Simulation summary

According to GGA-PBEsol, In2GaAlAs4 (P-4m2) (remark: without LO-TO splitting) has a highest optical phonon frequency at Γ of 351 cm^-1.
According to GGA-PBEsol, rhombohedral Mg3Cd4Se2Te5 (#160) (in the Hg4Mg3Se2Te5 lattice) (remark: without LO-TO splitting) has a highest optical phonon frequency at Γ of 295 cm^-1.
According to r²SCAN, ZnCd2Al3Bi3Se3 (Cm) (on the lattice of ZnCd2Al3Bi3Te3) (remark: without LO-TO splitting) has a highest optical phonon frequency at Γ of 301 cm^-1.
According to r2SCAN+D3(BJ), orthorhombic ordered Mg0.5Cd0.25Zn0.25Te (#38) (remark: without LO-TO splitting) has a highest optical phonon frequency at Γ of 273 cm^-1.
According to GGA-PBEsol, HfZr3N2 (Amm2) (remark: without LO-TO splitting) has a highest optical phonon frequency at Γ of 559 cm^-1.
At the SG4 level, CsRb2As (Fm-3m) (remark: without LO-TO splitting) shows a highest optical phonon frequency at Γ of 86 cm^-1.
At the GGA-PBEsol level, orthorhombic HfGe2 (#70) (in the TiGe2 lattice) (remark: without LO-TO splitting) shows a highest optical phonon frequency at Γ of 298 cm^-1.
According to r²SCAN, Ru3CN2 (Amm2) (remark: without LO-TO splitting) has a highest optical phonon frequency at Γ of 677 cm^-1.
According to r²SCAN, rhombohedral Hg3BeTeS3 (#160) (-1.6% [1-100] uniaxial strain) (remark: without LO-TO splitting) has a highest optical phonon frequency at Γ of 516 cm^-1.
At the HSE level, rhombohedral Sn2AuSb (#166) (remark: without LO-TO splitting) shows a highest optical phonon frequency at Γ of 122 cm^-1.
At the PET-MAD-S 1.6 (machine-learned potential) level, orthorhombic SnGaZn2Sr (#44) (remark: without LO-TO splitting) shows a highest optical phonon frequency at Γ of 212 cm^-1.
According to MACE-MPA-0 (machine-learned potential), tetragonal BiBaO2I (#107) (remark: without LO-TO splitting) has a highest optical phonon frequency at Γ of 407 cm^-1.
At the PET-OMat-S (machine-learned potential) level, monoclinic Au2AgCsSe2 (#12) (remark: without LO-TO splitting) shows a highest optical phonon frequency at Γ of 238 cm^-1.
According to SevenNet-l3i5 (machine-learned potential), rhombohedral ordered SnS0.2Se0.6Te0.2 (#160) (remark: without LO-TO splitting) has a highest optical phonon frequency at Γ of 198 cm^-1.
According to GGA-PBEsol, monoclinic Ag2Sb (#15) (remark: without LO-TO splitting) has a highest optical phonon frequency at Γ of 138 cm^-1.
At the HSE level, Ag8Al (I4/mmm) (remark: without LO-TO splitting) shows a highest optical phonon frequency at Γ of 183 cm^-1.
According to LDA, tetragonal ThNBr (#129) (biaxially strained by -1% in the (001) plane) (remark: doubtful: it relaxed to a cell whose proportions differ from the given one's by over 8%; without LO-TO splitting) has a highest optical phonon frequency at Γ of 571 cm^-1.
According to GGA-PBEsol, rhombohedral BeCs4Sb2 (#166) (remark: without LO-TO splitting) has a highest optical phonon frequency at Γ of 702 cm^-1.
At the GGA-PBEsol level, tetragonal AlBN2 (#115) (biaxially strained by +2% in the (001) plane) (remark: without LO-TO splitting) shows a highest optical phonon frequency at Γ of 1031 cm^-1.
At the SevenNet-0 (machine-learned potential) level, LaYCu2O4 (P-3m1) (remark: without LO-TO splitting) shows a highest optical phonon frequency at Γ of 754 cm^-1.
At the HSE level, YScGe2O7 (C2) (-2.4% biaxial strain in the (001) plane) (remark: without LO-TO splitting) shows a highest optical phonon frequency at Γ of 964 cm^-1.
At the SevenNet-l3i5 (machine-learned potential) level, tetragonal GaCaP (#129) (remark: without LO-TO splitting) shows a highest optical phonon frequency at Γ of 379 cm^-1.
At the PET-OMat-S+D3(BJ) (machine-learned potential) level, triclinic In3ZnSbTe4 (#1) (remark: without LO-TO splitting) shows a highest optical phonon frequency at Γ of 188 cm^-1.
At the r²SCAN level, rock-salt CdO (remark: without LO-TO splitting) shows a highest optical phonon frequency at Γ of 264 cm^-1. As measured, it has a highest zone-centre phonon of 262 cm⁻¹ (rocksalt, infrared measurements).